Computed values

| Compound | Symmetry | Case | Theory | Remark | Result | observed |
|---|---|---|---|---|---|---|
| Ba2GeTe2S2 | P21/m | holes | HSE06+SOC | - | Seebeck coefficient at 900 K and a carrier concentration of 1e+18 cm⁻³ 586 μV K⁻¹; Seebeck coefficient at 900 K and a carrier concentration of 1e+19 cm⁻³ 390 μV K⁻¹; Seebeck coefficient at 900 K and a carrier concentration of 1e+20 cm⁻³ 204 μV K⁻¹; Seebeck coefficient at 900 K and a carrier concentration of 1e+21 cm⁻³ 65 μV K⁻¹ | - |
| K$_{2}$ZrGe$_{2}$O$_{7}$ | C2/c | free holes | r2SCAN+SOC | - | Seebeck coefficient at 900 K and a carrier concentration of 1e+18 cm⁻³ 843 μV K⁻¹; Seebeck coefficient at 900 K and a carrier concentration of 1e+19 cm⁻³ 645 μV K⁻¹; Seebeck coefficient at 900 K and a carrier concentration of 1e+20 cm⁻³ 446 μV K⁻¹; Seebeck coefficient at 900 K and a carrier concentration of 1e+21 cm⁻³ 250 μV K⁻¹ | - |
| Ag$_{2}$Al$_{2}$TeSe$_{3}$ | C2 | free holes | HSE06+SOC | - | max. power factor/τ (T = 300 K) 14 ×10¹⁰ W/(m K² s); max. power factor/τ (T = 600 K) 27 ×10¹⁰ W/(m K² s); max. power factor/τ (T = 900 K) 33 ×10¹⁰ W/(m K² s) | - |
| low-temperature monoclinic BaBiO3 | P21/c | - | r2SCAN | without LO-TO splitting | highest-frequency Γ mode without LO–TO splitting 568 cm^-1 | BaBiO3 (monoclinic distorted perovskite, C2/m): highest zone-centre phonon = 570 cm⁻¹ (Raman scattering) |